L11 PtCu (R-3m)
functional: r2SCAN meta-GGA
cell volume per atom: 13.7 Å³/atom

InGa2Si3S3 (C2/m)
functional: r2SCAN meta-GGA
cell volume per atom: 22.9 Å³/atom

cubic antiperovskite K3OBr
functional: r²SCAN+rVV10
cell volume per atom: 27.3 Å³/atom

In4NiCa (Cmcm)
functional: r2SCAN meta-GGA
cell volume per atom: 22.4 Å³/atom
measured: volume 22.13 Å³/atom (diffraction)

VBaKO4 (Pnma)
functional: r2SCAN meta-GGA
cell volume per atom: 17.0 Å³/atom
measured: volume 17.08 Å³/atom (diffraction)

Tl3I2Br (Cmmm)
functional: r²SCAN+rVV10
cell volume per atom: 38.4 Å³/atom

skutterudite RuSb3
functional: r2SCAN meta-GGA
cell volume per atom: 25.4 Å³/atom

Li3In2Sn (P-3m1)
functional: r2SCAN meta-GGA
cell volume per atom: 19.5 Å³/atom

Rh4BaSb12 (Im-3)
functional: r2SCAN meta-GGA
cell volume per atom: 24.6 Å³/atom

YRh3Zn2 (P6/mmm)
functional: r2SCAN meta-GGA
cell volume per atom: 16.6 Å³/atom

Na2BeTe2 (Ibam)
functional: r²SCAN+rVV10
cell volume per atom: 26.0 Å³/atom

Bi7Sr (Pm-3m)
functional: r2SCAN meta-GGA
cell volume per atom: 35.8 Å³/atom

HoScNb2C4 (Imma)
functional: r2SCAN meta-GGA
cell volume per atom: 12.4 Å³/atom

RhInTe2 (P-3m1)
functional: r²SCAN+rVV10
cell volume per atom: 25.8 Å³/atom

MoTeO6 (P-1)
functional: r2SCAN meta-GGA
cell volume per atom: 12.1 Å³/atom

Ti2O2N (P-3m1)
functional: r²SCAN+rVV10
cell volume per atom: 10.4 Å³/atom

PdBaP2 (Cmcm)
functional: r2SCAN meta-GGA
cell volume per atom: 23.9 Å³/atom

Al8W3 (C2/m)
functional: r2SCAN meta-GGA
cell volume per atom: 14.9 Å³/atom

Li3ScF6 (R3), no spin
functional: r2SCAN meta-GGA
cell volume per atom: 10.2 Å³/atom

Pb2OSe (P2_1/m)
functional: rev-vdW-DF2
cell volume per atom: 25.6 Å³/atom

GaHgF4 (P-1)
functional: HSE06 hybrid DFT
cell volume per atom: 16.9 Å³/atom

BaRa (Pm-3m)
functional: DFT (PBE)
cell volume per atom: 66.7 Å³/atom

orthorhombic Y(CO3)(OH)
functional: r2SCAN meta-GGA
cell volume per atom: 10.2 Å³/atom

Ir2TiLi (Cmcm)
functional: r2SCAN meta-GGA
cell volume per atom: 13.4 Å³/atom

Au4Mg2Na (I4/mmm)
functional: r2SCAN meta-GGA
cell volume per atom: 19.2 Å³/atom

ZrInCl4F (C2/m)
functional: r²SCAN+rVV10
cell volume per atom: 28.6 Å³/atom

In3AsTe3 (Amm2)
functional: HSE06 hybrid DFT
cell volume per atom: 34.1 Å³/atom

NbBO4 (I4_1/a)
functional: r2SCAN meta-GGA
cell volume per atom: 8.2 Å³/atom
measured: NbBO4 (I41/amd): volume 8.81 Å³/atom (diffraction)

CrZnF6 (R-3)
functional: DFT (PBEsol)
cell volume per atom: 12.1 Å³/atom

BaTeS3 (Pnma)
functional: r2SCAN meta-GGA
cell volume per atom: 29.1 Å³/atom

KInO4H4 (C2)
functional: r2SCAN meta-GGA
cell volume per atom: 10.2 Å³/atom

Si2O9P2 (P-1)
functional: r2SCAN meta-GGA
cell volume per atom: 10.8 Å³/atom